Task: estimate the DFT-PBEsol result for CoCrRhSe4 (Cm, no. 8) (magnetic ordering: 120° spiral).
Answer: largest on-site spin moment 2.425 Bohr magnetons and ΔE relative to the FM-initialised state 12.93 meV per Cr atom

Task: estimate the vdW-DF2 result for spinel Ni2GeO4 ([110] axis strained uniaxially by +1.5%).
Answer: largest on-site spin moment 1.570 Bohr magnetons, energy relative to the unstrained structure 1.340 meV per atom and axial stress under uniaxial loading (tensile positive) 2.788 GPa
As measured, unstrained Ni2GeO4 (cubic, Fd-3m) has an ordered moment of 2.2 μB (for Ni, 4.2 K).

Task: estimate the DFT-PBEsol result for Na3CrCl6 (P-31c, no. 163).
Answer: largest on-site spin moment 2.624 Bohr magnetons

Q: What does HLE16 give for wolframite NiWO4 (parallel spins)?
A: The largest on-site spin moment is 1.503 Bohr magnetons.
Experiment gives NiWO4 (P2/c) an ordered moment of 2.25 μB (for Ni, by neutron diffraction, on a single crystal).

Q: What does DFT-PBEsol give for WMn4Al (F-43m, no. 216) (remark: doubtful)?
A: The largest on-site spin moment is 0.311 Bohr magnetons.

Q: What does hybrid DFT (HSE06) give for Mg4MnSe4Te (I-4)?
A: The largest on-site spin moment is 4.573 Bohr magnetons.

Q: What does HSE12s give for Na2OsCl6 (R-3, no. 148) (-0.5% equibiaxial strain in (0001))?
A: The largest on-site spin moment is 1.690 Bohr magnetons.

Q: What does PBEsol+U give for EuI2 (Pnma, no. 62)?
A: The largest on-site spin moment is 6.756 Bohr magnetons.

Q: What does hybrid DFT (HSE06) give for VS (P6_3mc, no. 186) (uudd state)?
A: The largest on-site spin moment is 2.517 Bohr magnetons.

Q: What does PBE+U give for Rb2Mn3O4 (C2/c, no. 15)?
A: The largest on-site spin moment is 4.510 Bohr magnetons.

Q: What does HISS give for CaTiF5 (C2/c)?
A: The largest on-site spin moment is 0.770 Bohr magnetons.

Task: estimate the vdW-DF-cx result for Na2HgMnCl6 (R3).
Answer: largest on-site spin moment 4.525 Bohr magnetons

Task: estimate the hybrid DFT (HSE06) result for Ruddlesden–Popper Sr3V2O7 ([100] axis strained uniaxially by +3.6%) (remark: doubtful: the cells may be in different spin or electronic states, so their differences needn't come from the stated change).
Answer: largest on-site spin moment 0.955 Bohr magnetons

Task: estimate the DFT (r2SCAN) result for Co3V4O6F6 (C2).
Answer: largest on-site spin moment 2.710 Bohr magnetons

Q: What does HSE06+D3(BJ) give for C30H16N9 (P-1, no. 2) (pressurized to 2 GPa) (remark: doubtful: the run may have ended in a false, metastable or unconverged electronic or spin state)?
A: The largest on-site spin moment is 0.059 Bohr magnetons.

Q: What does MGGAC give for Ca2RhZnO6 (C2/m, no. 12) (pressurized to 10 GPa)?
A: The largest on-site spin moment is 1.528 Bohr magnetons.